Computed values

Within PBEsol, hexagonal RhSn in P6/mmm, hexagonal is found to have a cell volume per atom of 19.1 Å³/atom. Experimentally, RhSn (P213) has a volume of 16.92 Å³/atom (diffraction).
rhombohedral La<sub>3</sub>Au<sub>3</sub>BiSb<sub>3</sub> in R3c, rhombohedral was studied in HSE06, where its cell volume per atom equals 26.7 Å³/atom.
Within r2SCAN+U, trigonal Hg<sub>3</sub>VO<sub>4</sub> in P-3, trigonal is found to have a cell volume per atom of 36.1 Å³/atom.
Within r2SCAN, tetragonal Ti<sub>2</sub>ReB<sub>2</sub> in P4/mbm, tetragonal is found to have a cell volume per atom of 11.1 Å³/atom. In experiments on Ti2ReB2 (P4/mbm), the volume is 11.09 Å³/atom (diffraction).
Within r2SCAN+rVV10, trigonal MoO<sub>2</sub>F in P3<sub>1</sub>21, trigonal is found to have a cell volume per atom of 14.2 Å³/atom.
Within PBEsol, orthorhombic Rh<sub>5</sub>Si<sub>3</sub> in Pbam, orthorhombic is found to have a cell volume per atom of 13.0 Å³/atom.
hexagonal NaBaBi in P-62m, hexagonal was studied in r2SCAN+rVV10, where its cell volume per atom equals 36.5 Å³/atom. In experiments on NaBaBi (P-62m), the volume is 36.16 Å³/atom (diffraction).
rhombohedral In<sub>3</sub>Te<sub>4</sub> in R-3m, rhombohedral was studied in r2SCAN+rVV10, where its cell volume per atom equals 31.0 Å³/atom.